| Compound | Symmetry | Case | Method | Remark | Result | experiment |
|---|---|---|---|---|---|---|
| Co2Cu(100) surface | No. 12 | 9.0 Å thin film | GGA-PBEsol | - | net magnetic moment μ 1.11 Bohr magnetons per atom | - |
| Sn2GeSiO8(100) surface | No. 35 | 9.6 Å thin film | HSE06@PBE | - | calculated direct band gap 2.648 eV | - |
| macedonite (PbTiO3) | - | neutral titanium vacancy defect (Vac_Ti), 30-atom supercell, referenced to the pure elements | GGA-PBEsol | - | formation enthalpy 11.97 eV | - |
| ZrTi2N3 | No. 164 | neutral interstitial boron (B_i), 24-atom supercell, referenced to the pure elements | LDA | doubtful: it includes the strain energy of another functional's geometry | formation enthalpy 4.13 eV | - |
| Al2TeSe | No. 160 | 2D sheet, 1L | r2SCAN+D3(BJ) | doubtful: it includes the strain energy of another functional's geometry | E_f -0.53 eV/atom | - |
| BiI3 | P-31m | - | PET-MAD-S 1.6+D3(BJ) (machine-learned potential) | - | E_f -0.80 eV/atom | BiI3 (R-3): formation enthalpy -150.7 kJ/mol (298 K) |
| CaCdF4 | No. 12 | - | HSE06@PBE | - | calculated direct band gap 6.663 eV | - |
| Fe3Ni(010) surface | No. 65 | 7.8 Å thin film | GGA-PBEsol | doubtful | DOS within ~0.2 eV of EF 0.916 states/eV per atom; spin polarization near the Fermi level -47.29 % | - |
| BaSrNiWO6 | No. 216 | - | GGA-PBE | doubtful: the cell and its end members may not have kept one structure | formation energy referenced to the Fm-3m phases of Ba2NiWO6 and Sr2NiWO6 7.979 meV per atom | - |
| Ta2O5(010) surface | No. 59 | 19.5 Å thin film | HSE06@PBE | - | calculated electronic band gap 2.79 eV | bulk Ta2O5 (phase not stated): band gap 3.9 eV |
| MnFeB2 | - | (100) slab, thickness ≈ 7 Å, indices referred to the ordered cell, Ru substituted for the outermost Fe | GGA-PBE | - | electron work function 4.83 eV | - |
| CsCl-type TlI | Pm-3m | (110) surface, 11.9 Å film | HSE06@PBE | - | calculated electronic band gap 2.44 eV | bulk TlI (Cmcm): band gap 2.8 eV |
| NaCl-type NaH | - | - | r²SCAN | - | V/N 13.8 Å³/atom | volume 14.53 Å³/atom (diffraction) |
| TaNbC2(11-20) surface | No. 187 | 5.6 Å thin film | GGA-PBE | - | surface formation energy 2.07 J/m^2 | - |
| Mo4Te3S5 | No. 1 | - | r2SCAN+D3(BJ) | - | a-axis length 3.299 Å; b-axis length 5.663 Å; lattice constant c 13.60 Å | - |
| Ga10AlInP10As2 | No. 1 | - | PBE+D3 | doubtful: it includes the strain energy of another functional's geometry | E_f -0.31 eV/atom | - |
| Ge2N2O(010) surface | No. 36 | 5.8 Å thin film | HSE06@PBE | - | calculated direct band gap 2.765 eV | - |
| NbMoS3Se | No. 156 | chlorine substitutional on sulfur (Cl_S) (site 2 of 6), 16.7% Cl-doped | PBE+D3(BJ) | - | DOS within ~0.4 eV of EF 0.552 states/eV per atom | - |
| Li2AgSn2 | No. 141 | - | GGA-PBEsol | - | DOS within ~0.2 eV of EF 0.244 states/eV per atom | - |
| AgCu4Al5 | Cm | neutral Ag-on-Cu antisite (next to 2 Ag, 7 Al and 3 Cu), 30-atom cell | r²SCAN | - | DOS within ~0.4 eV of EF 0.189 states/eV per atom | - |
| RuCo3Si4 | No. 146 | - | GGA-PBEsol | - | largest on-site spin moment 0.254 Bohr magnetons | - |
| InGa4Al2Sb7 | No. 1 | neutral gallium vacancy defect (Vac_Ga) (site 4 of 4), 28-atom supercell, referenced to the pure elements | MACE-MPA-0 (machine-learned potential) | - | formation enthalpy 1.53 eV | - |
| Mg2SnSiO6 | No. 146 | - | revTPSS | - | calculated widest band gap in the vicinity of the Fermi level 3.803 eV; calculated E_LUMO − E_HOMO 3.803 eV | - |
| Cs2MnS2 | No. 72 | - | GGA-PBE | - | E_f -0.97 eV/atom | - |
| MnP2GeSe6 | - | neutral Ge-on-P antisite in a sheet, 30-atom cell, from the pure elements | GGA-PBE | doubtful: it includes the strain energy of another functional's geometry | formation enthalpy -0.30 eV | - |
| In3PAsSb(11-20) surface | No. 156 | 8.7 Å thin film | HSE | - | calculated direct band gap 1.538 eV | - |
| Sc2In2GaN5 | No. 8 | carbon substitutional on nitrogen (C_N) (site 4 of 5), sublattice concentration 1/15 | SevenNet-0 (machine-learned potential) | - | energy of substitution 1.62 eV | - |
| zinc-blende SiGe(110) surface | - | slab thickness 5.9 Å, H-passivated | GGA-PBE | - | electron affinity χ 2.88 eV | - |
| CrB-type CaSi | Cmcm | - | r²SCAN | doubtful: it includes the strain energy of another functional's geometry | E_f -0.59 eV/atom | formation enthalpy -99.21 kJ/mol, or -0.5141 eV/atom (powder, 298 K, Knudsen effusion mass spectrometry and microbalance) |
| Ba2H3NO6 | No. 189 | potassium substitutional on barium (K_Ba), sublattice concentration 1/4 | HSE | - | calculated widest band gap in the vicinity of the Fermi level 3.920 eV; calculated E_LUMO − E_HOMO 0.182 eV; net spin magnetization integrated over the cell 1 Bohr magnetons; largest on-site spin moment 0.138 Bohr magnetons | - |
| Cd5S2SeTe2 | No. 160 | - | GGA-PBEsol | doubtful | C44 12.39 GPa; Hill-averaged Poisson ratio 0.374; longitudinal wave velocity of the polycrystalline aggregate 3.491 km s⁻¹; speed of sound (shear waves, polycrystal) 1.564 km s⁻¹; Debye characteristic temperature from elastic data 170.7 K | - |
| WSiC2(11-20) surface | No. 186 | 7.7 Å thin film | PET-MAD-S 1.6 (machine-learned potential) | - | surface formation energy 2.29 J/m^2 | - |